DFT results

formula  space group  system  theory  remark  result  lab value
anti-K2NiF4-type K₄OBr₂  -  (100) surface, thickness t = 5.1 Å  PBEsol+D3  doubtful: it includes the strain energy of another functional's geometry  surface energy γ 0.34 J/m²  -
Na₂MnBr₂Cl₂  #25  -  SCAN  doubtful  harmonic average of the effective mass of holes over crystal directions 1.915 m_e  -
zinc-blende aluminum phosphide  -  -  r²SCAN+D3(BJ)  -  calculated widest gap in the density of states around EF 1.903 eV; calculated highest occupied to lowest unoccupied eigenvalue gap 1.903 eV  band gap 2.5 eV (4 K, excitonic edge of the indirect gap)
BaHf₄S₈  #166  neutral vacant hafnium site (site 2 of 2), 26-atom host supercell  r²SCAN  -  electronic density of states near the Fermi level (within about 0.4 eV) 0.355 states/eV per atom  -
WFe3  Pm-3m  (111) surface, 6.2 Å film  GGA-PBEsol  -  surface energy γ 3.12 J/m²  -
Ge₂As₂Te₅  #164  tin substituting for germanium, with 12.5% tin  HISS  -  calculated widest gap in the density of states around EF 0.543 eV; calculated highest occupied to lowest unoccupied eigenvalue gap 0.543 eV  -
Ti4AuInC2  P-6m2  (11-20) surface, 6.1 Å film  GGA-PBEsol  -  surface energy γ 2.29 J/m²  -
SrCu₂Sn  #166  (112̄0) surface, thickness t = 8.9 Å  r²SCAN  -  surface energy γ 0.89 J/m²  -